Simulation summary

Calculations on tetragonal PrOCl (P4/nmm) ((001) in-plane biaxial strain of -1.5%) with DFT-PBE yield a net magnetization of 0.7 μB/atom.

In experiments on VCo2Al (Fm-3m), the saturation moment per atom is 0.412 μB (L2_1/B2, partial B2 disorder). With DFT (LDA), we obtain for VCo2Al (Fm-3m) a net magnetization of 0.4 μB/atom.

With BLYP, we obtain for La2FeAlO6 (P4/mmm) (remark: doubtful) a net magnetization of 0.2 μB/atom.

Calculations on monoclinic Co₆Pd (C2/m) ((100) in-plane biaxial strain of -3%) with DFT-PBEsol yield a net magnetization of 1.4 μB/atom.

With DFT-PBEsol, we obtain for Gd2MnFeSi2 (P-4m2) a net magnetization of 2.8 μB/atom.

With DFT-PBE, we obtain for monoclinic MnSnTa₂O₈ (C2/m) ((100) in-plane biaxial strain of +0.8%) a net magnetization of 0.4 μB/atom.

Calculations on NiMn (P4/mmm) with DFT-r2SCAN yield a net magnetization of 0.0 μB/atom.

With DFT-PBE, we obtain for cubic MoPtMn₂ (F-43m) a net magnetization of 1.2 μB/atom.

Calculations on monoclinic RhCo₃ (P2₁/m) ((100) in-plane biaxial strain of -4.5%) with DFT (LDA) yield a net magnetization of 1.1 μB/atom.

When Ni (Fm-3m) is measured, the saturation moment per atom is 0.6 μB (bulk value). With revTPSS, we obtain for Ni (Fm-3m) a net magnetization of 0.7 μB/atom.

With DFT-r2SCAN, we obtain for RbMnTe2 (I-4m2) a net magnetization of 1.0 μB/atom.

With DFT-r2SCAN, we obtain for tetragonal Ti₂MnFe (P4/mmm) ((001)-plane biaxial strain: +2.25%, cell clamped out of plane) (remark: doubtful) a net magnetization of 0.3 μB/atom.

With DFT-PBEsol, we obtain for siderite (FeCO3) (R-3c) (+6.75% shear strain between [1-100] and [0001]) a net magnetization of 0.8 μB/atom.

Experiment gives unstrained NaCrSe2 (R-3m) a saturation moment per atom of 0.75 μB (single crystal, in a saturating field, 2 K, SQUID magnetometry). With SCAN, we obtain for NaCrSe2 (R-3m) (+1.5% shear strain between [0001] and [1-100]) a net magnetization of 0.8 μB/atom.

Calculations on BeCo (Pm-3m) with DFT-PBEsol yield a net magnetization of 0.2 μB/atom.

As measured, Co (Im-3m) has a saturation moment per atom of 1.41 μB (bcc). Calculations on Co (Im-3m) with rev-vdW-DF2 yield a net magnetization of 1.7 μB/atom.